How well do first-principles methods describe C8H8Cu3Na2O16 (P-1)?

### Volume
| source | value | notes |
|---|---|---|
| r2SCAN+rVV10 | 11.1 Å³/atom | calculated |
| r2SCAN+U+rVV10 | 11.1 Å³/atom | calculated |
| measured | 11.77 Å³/atom | 293 K, diffraction |